Within DFT-PBE, MgZnW2O8 in P2 (+2% biaxial strain in the (001) plane) is found to have a hole mass (harmonic mean over directions) of 2.501 m_e, an energy relative to the unstrained cell of 5.246 meV/atom and a mean in-plane stress, positive in tension of 3.716 GPa.
Within MS2, hexagonal IrPdGe in P-62m is found to have a volume of 14.8 Å³ per atom.
Within DFT (LDA), Fe4Co3Mn in P4/mmm is found to have a net moment of 1.95 μB per atom.
Within SCAN, tetragonal Ba2SbNbO6 in P4/mmm is found to have a volume of 15.1 Å³ per atom.
Within bond-order (force field), rhombohedral CdZnTe2 in R3m is found to have a volume of 30.7 Å³ per atom.
Within PBE+D3(BJ), 1T-hafnium diselenide in P-3m1 is found to have a volume of 24.2 Å³ per atom.
orthorhombic Ta2ZrTiO8 in Pmm2 was studied in DFT-PBEsol, where its density equals 8.407 g/cm³, its mean distance to the nearest neighbour equals 2.018 Å, its lattice constant a equals 3.501 Å, its lattice constant b equals 3.519 Å, its lattice constant c equals 10.08 Å and its mean distance from the Ta site to its 4 nearest neighbours equals 2.019 Å.
K2NiF4-type distrontium ruthenate was studied in vdW-DF-C09, where its net moment equals 0.00 μB per atom.
Within DFT-PBEsol, orthorhombic HfVSe4 in Cmmm is found to have a density of states within about 0.2 eV of the Fermi level of 0.654 states/eV per atom, a spin polarisation near the Fermi level of 83.18 % and a largest spin moment on one atom of 1.314 μB.
hexagonal WHfS4 in P-6m2 (biaxial ε_∥ = +0.8%, (0001) plane) was studied in rev-vdW-DF2, where its energy relative to the unstrained cell equals 1.713 meV/atom and its mean in-plane stress, positive in tension equals 1.863 GPa.
zincblende indium(III) antimonide in F-43m was studied in PBE+D3 (remark: without LO-TO splitting), where its top optical phonon equals 171 cm⁻¹. In the lab, it shows a highest zone-centre phonon of 180 cm⁻¹ (zinc blende, Raman spectroscopy).
Within DFT-PBEsol, Hf2WTiO8 in Cmm2 is found to have an energy of formation of -3.02 eV per atom.